[DFT (r2SCAN)] Sr4MgRe2O12 (space group No. 166): energy of formation = -2.66 eV/atom
[DFT (r2SCAN)] BaSr2Al2Si2 (space group No. 71): energy of formation = -0.47 eV/atom
[DFT (r2SCAN)] B2 IrAl (space group Pm-3m): energy of formation = -1.04 eV/atom; vs experiment: formation enthalpy -185.5 kJ/mol (powder, direct synthesis calorimetry)
[DFT (r2SCAN)] CuPS3 (space group P42/mnm): energy of formation = -0.17 eV/atom
[DFT (r2SCAN)] ZrGa2 (space group I41/amd): energy of formation = -0.61 eV/atom
[DFT (r2SCAN)] HfPt3 (space group R-3m): energy of formation = -1.14 eV/atom; vs experiment: HfPt3 (P63/mmc): formation enthalpy -513 kJ/mol, or -1.33 eV/atom (298 K)
[DFT (r2SCAN)] TaPtSn (space group No. 216): energy of formation = -0.28 eV/atom
[r2SCAN+rVV10] Cd4Te3Se (space group No. 25): energy of formation = -0.56 eV/atom
[DFT (r2SCAN)] TlCu4Ga3Cl16 (space group Cc): energy of formation = -1.02 eV/atom
[DFT-PBE] theta-copper dialuminide (space group No. 140): energy of formation = -0.16 eV/atom; vs experiment: formation enthalpy -9.75 kcal/mol (298 K)
[r2SCAN+rVV10] tungsten trisulphide (space group No. 11): energy of formation = -0.41 eV/atom
[DFT-PBE] CsRuAs (space group No. 129): energy of formation = -0.36 eV/atom
[r2SCAN+rVV10] CsAu3Ga2Sb2 (space group No. 115): energy of formation = -0.19 eV/atom
[DFT (r2SCAN)] Nb3B3C (space group No. 63): energy of formation = -0.78 eV/atom
[DFT (r2SCAN)] ScPtSn (space group No. 189): energy of formation = -1.07 eV/atom
[DFT (r2SCAN)] aragonite-type lead(II) carbonate: energy of formation = -1.49 eV/atom; vs experiment: formation enthalpy -699.2 kJ/mol (cerussite, 298.15 K)